WMoTe3Se (space group P-6m2) (600 K) was studied in r2SCAN+rVV10, where its lattice thermal conductivity (a) equals 15 W/(m K), its lattice thermal conductivity (b) equals 15 W/(m K) and its lattice thermal conductivity (c) equals 0.70 W/(m K). Within r2SCAN, pyrite-type zinc diselenide (space group Pa-3) is found to have a highest phonon frequency of 274 cm-1, a mean phonon frequency of 134 cm-1, a Debye temperature of the mean phonon frequency of 257 K, a widest phonon gap of 88 cm-1, a zero point energy of 24.9 meV/atom and an isochoric specific heat at 298 K of 0.322 J/(g K). Within r2SCAN with spin–orbit coupling, conduction electrons in Sr4HfO6 (space group R-3c) is found to have a highest power factor over relaxation time (300 K) of 20 ×10¹⁰ W/(m K² s), a highest power factor over relaxation time (600 K) of 34 ×10¹⁰ W/(m K² s) and a highest power factor over relaxation time (900 K) of 37 ×10¹⁰ W/(m K² s). AgSbF7 (space group Pnma) was studied in r2SCAN, where its energy of formation equals -2.10 eV/atom. Within r2SCAN, YScO2Se (space group P2_1/m) is found to have a volume of 17.2 Å³/atom. Within r2SCAN, Hf3O3N2 (space group Cm) (remark: signs depend on the cell's orientation) is found to have a piezoelectric strain coefficient (d31) of 0.4 pC/N, a piezoelectric strain coefficient (d32) of -0.1 pC/N, a piezoelectric strain coefficient (d33) of -1.0 pC/N and a piezoelectric strain coefficient (d35) of -0.7 pC/N. Within r2SCAN+rVV10 and r2SCAN, ZnBeTe2 (space group R3m) (remark: signs depend on the cell's orientation) is found to have a piezoelectric stress coefficient (e15) of 0.09 C/m², a piezoelectric stress coefficient (e22) of 0.12 C/m², a piezoelectric stress coefficient (e31) of 0.04 C/m² and a piezoelectric stress coefficient (e33) of -0.11 C/m². Within r2SCAN, tetracalcium trialuminate sulfate (space group I-4) (remark: signs depend on the cell's orientation) is found to have an electrons' part of the Pockels coefficient (r63) of 0.13 pm/V, an electrons' part of the Pockels coefficient (r41) of 0.13 pm/V, an electrons' part of the Pockels coefficient (r13) of -0.14 pm/V and an electrons' part of the Pockels coefficient (r51) of -0.14 pm/V. Rb2Pt3S4 (space group Fmmm) was studied in r2SCAN+rVV10 (remark: without LO-TO splitting), where its top optical phonon equals 392 cm-1. Within r2SCAN, RhAsO4 (space group I4_1md) is found to have a volume of 10.0 Å³/atom. Within r2SCAN+U, BaCoRuO6 (space group P312) is found to have a mean phonon frequency (Ba) of 87 cm-1, a mean phonon frequency (Co) of 333 cm-1, a mean phonon frequency (Ru) of 271 cm-1 and a mean phonon frequency (O) of 445 cm-1. Conduction electrons in Ag2HfF6 (space group P-62m) was studied in r2SCAN with spin–orbit coupling, where its highest power factor over relaxation time (300 K) equals 3.1 ×10¹⁰ W/(m K² s), its highest power factor over relaxation time (600 K) equals 8.6 ×10¹⁰ W/(m K² s) and its highest power factor over relaxation time (900 K) equals 16 ×10¹⁰ W/(m K² s). Within r2SCAN with spin–orbit coupling, holes in the valence band of hexagonal trisodium antimonide (remark: The undoped crystal's own electrons and holes change the coefficient by 10 μV/K or more up to 10¹⁸ per cm³ at 900 K, and the second set's often at heavier doping and lower temperature too. Those values hang on the gap, and on giving electrons and holes the same relaxation time. r2SCAN usually makes a gap too narrow. HSE06 gives these bands a gap of 0.85 eV) is found to have a Seebeck coefficient at 600 K (doping 1e+18 per cm³) of 626 μV/K, a Seebeck coefficient at 600 K (doping 1e+19 per cm³) of 430 μV/K, a Seebeck coefficient at 600 K (doping 1e+20 per cm³) of 250 μV/K and a Seebeck coefficient at 600 K (doping 1e+21 per cm³) of 113 μV/K. diarsenic pentasulfide (space group C2/c) was studied in r2SCAN+rVV10, where its rms displacement along one axis at 0 K (As) equals 0.050 Å and its rms displacement along one axis at 0 K (S) equals 0.065 Å. Conduction electrons in Ag2GeP2 (space group I-42d) was studied in HSE06 with spin–orbit coupling, where its highest power factor over relaxation time (300 K) equals 2.7 ×10¹⁰ W/(m K² s), its highest power factor over relaxation time (600 K) equals 7.0 ×10¹⁰ W/(m K² s) and its highest power factor over relaxation time (900 K) equals 12 ×10¹⁰ W/(m K² s). Within r2SCAN, Sr3La3Zn2RuO12 (space group Cm) (remark: has imaginary modes; without LO-TO splitting) is found to have a top optical phonon of 758 cm-1. CdZn3O4 (space group Pmn21) was studied in r2SCAN, where its mean longitudinal polar phonon equals 64 meV. Holes in zeta-V2O5 (space group C2/m) was studied in r2SCAN with spin–orbit coupling (remark: The holes are so heavy that they may hop rather than move in bands, which the calculation assumes), where its Seebeck coefficient at 600 K (doping 1e+18 per cm³) equals 753 μV/K, its Seebeck coefficient at 600 K (doping 1e+19 per cm³) equals 554 μV/K, its Seebeck coefficient at 600 K (doping 1e+20 per cm³) equals 355 μV/K and its Seebeck coefficient at 600 K (doping 1e+21 per cm³) equals 149 μV/K. Within r2SCAN+U and HSE06, potassium chromate(V) (space group Fmm2) is found to have a highest polar longitudinal frequency of 866 cm-1. Conduction electrons in lithium tellurate (space group P4_122) was studied in r2SCAN with spin–orbit coupling, where its highest power factor over relaxation time (300 K) equals 3.2 ×10¹⁰ W/(m K² s), its highest power factor over relaxation time (600 K) equals 8.5 ×10¹⁰ W/(m K² s) and its highest power factor over relaxation time (900 K) equals 15 ×10¹⁰ W/(m K² s). Within r2SCAN+rVV10, KCuS (space group Pnma) (at 300 K) is found to have a lattice thermal conductivity within one 100 nm grain (a) of 0.88 W/(m K), a lattice thermal conductivity within one 100 nm grain (b) of 2.3 W/(m K) and a lattice thermal conductivity within one 100 nm grain (c) of 0.90 W/(m K). Conduction electrons in Na2P2S6 (space group P2_1/m) was studied in HSE06 with spin–orbit coupling, where its Seebeck coefficient at 600 K (doping 1e+18 per cm³) equals -722 μV/K, its Seebeck coefficient at 600 K (doping 1e+19 per cm³) equals -523 μV/K, its Seebeck coefficient at 600 K (doping 1e+20 per cm³) equals -325 μV/K and its Seebeck coefficient at 600 K (doping 1e+21 per cm³) equals -130 μV/K. SrMg2S3 (space group P-3m1) was studied in r2SCAN, where its highest phonon frequency equals 368 cm-1, its highest longitudinal phonon frequency at gamma equals 368 cm-1, its mean phonon frequency equals 198 cm-1, its Debye temperature of the mean phonon frequency equals 380 K, its widest phonon gap equals 0 cm-1 and its zero point energy equals 36.8 meV/atom. Within r2SCAN, Ca5ZnO6 (space group C2/m) is found to have a rms displacement along one axis at 298 K (Ca) of 0.073 Å, a rms displacement along one axis at 298 K (Zn) of 0.151 Å and a rms displacement along one axis at 298 K (O) of 0.089 Å. Within r2SCAN with spin–orbit coupling, conduction electrons in TbIr3B2 (space group P6/mmm) (remark: The undoped crystal's own electrons and holes change the coefficient by 10 μV/K or more up to 10²¹ per cm³ at 300 K, up to 10²¹ at 600 K and up to 10²¹ at 900 K, and the second set's often at heavier doping and lower temperature too. Those values hang on the overlap, and on giving electrons and holes the same relaxation time. r2SCAN can close a real gap. In the DFT code and without spin-orbit coupling, HSE06 gives these bands no gap) is found to have a Seebeck coefficient at 900 K (doping 1e+18 per cm³) of -28 μV/K, a Seebeck coefficient at 900 K (doping 1e+19 per cm³) of -28 μV/K, a Seebeck coefficient at 900 K (doping 1e+20 per cm³) of -28 μV/K and a Seebeck coefficient at 900 K (doping 1e+21 per cm³) of -28 μV/K. Within r2SCAN, Hf4C3N (space group Pm-3m) is found to have an electron phonon coupling lambda of 0.34, a three lowest branches share of lambda of 17 %, a superconducting temperature of 0.14 K, a superconducting temperature anisotropic of 0.14 K, a superconducting temperature by McMillan's formula of 0.18 K and a superconducting temperature by Allen and Dynes formula of 0.18 K. Within r2SCAN with spin–orbit coupling, conduction electrons in Mg3Al2N4 (space group C2/c) is found to have a Seebeck coefficient at 900 K (doping 1e+18 per cm³) of -481 μV/K, a Seebeck coefficient at 900 K (doping 1e+19 per cm³) of -286 μV/K and a Seebeck coefficient at 900 K (doping 1e+20 per cm³) of -117 μV/K. In experiments on BiCdO2Cl (P21/m), the volume is 18.65 Å³/atom (293 K, diffraction). BiCdO2Cl (space group P2_1/m) was studied in r2SCAN+rVV10, where its volume equals 18.5 Å³/atom. Within r2SCAN, cubic elpasolite cesium sodium yttrium fluoride is found to have a rms displacement along one axis at 298 K (Cs) of 0.126 Å, a rms displacement along one axis at 298 K (Na) of 0.115 Å, a rms displacement along one axis at 298 K (Y) of 0.095 Å and a rms displacement along one axis at 298 K (F) of 0.142 Å. Within r2SCAN+rVV10 and r2SCAN, NaNdSe2 (space group R-3m) is found to have a strongest infrared line of 141 cm-1, a strongest infrared line's intensity of 582 km/mol, a total infrared intensity of 996 km/mol and a highest polar longitudinal frequency of 218 cm-1. Within r2SCAN, Bi6TiV2O16 (space group C2) (remark: signs depend on the cell's orientation) is found to have an ions' part of the Pockels coefficient (r32) of 4.92 pm/V, an ions' part of the Pockels coefficient (r43) of 4.81 pm/V, an ions' part of the Pockels coefficient (r61) of 3.15 pm/V, an ions' part of the Pockels coefficient (r22) of 2.14 pm/V, an ions' part of the Pockels coefficient (r63) of 2.49 pm/V and an ions' part of the Pockels coefficient (r12) of -2.00 pm/V. As measured, Cu2ZnSnSe4 (I-4) has a thermal conductivity of 3.2 W/(m K) and a thermal conductivity of 3.3 W/(m K) (300 K). Within r2SCAN, kesterite copper zinc tin selenide (space group I-4) (300 K) is found to have a lattice thermal conductivity (a) of 7.1 W/(m K), a lattice thermal conductivity (b) of 7.1 W/(m K) and a lattice thermal conductivity (c) of 7.4 W/(m K).